DFT results

At the r2SCAN level, Cu12Ga5Al7S24 (P1) shows a volumetric mass density of 3.87 g/cm3, an energy above the convex hull of competing phases of 8 meV per atom and a cohesive energy per atom of 4.12 eV atom⁻¹.
At the r2SCAN level, Sc2O3 (#12) shows a volumetric mass density of 3.81 g/cm3 and a cohesive energy per atom of 7.09 eV atom⁻¹. In experiments on Sc2O3 (Ia-3), the cohesive energy is 7.03 eV per atom (with the zero-point motion left in, extrapolated to 0 K, from enthalpies of formation and atomisation). In experiments on Sc2O3 (cubic, Ia-3), the density is 3.864 g/cm³ (298 K).
According to r2SCAN+rVV10, KSr2Cr4P4 (#107) has a volumetric mass density of 3.66 g/cm3, an energy above the convex hull of competing phases of 15 meV per atom, a cohesive energy per atom of 3.79 eV atom⁻¹ and a DOS(EF) of 0.50 per eV per atom.
According to r2SCAN+rVV10, Hg3CdZn4Se8 (#81) has a volumetric mass density of 6.58 g/cm3, an energy above the convex hull of competing phases of 14 meV per atom and a cohesive energy per atom of 2.58 eV atom⁻¹.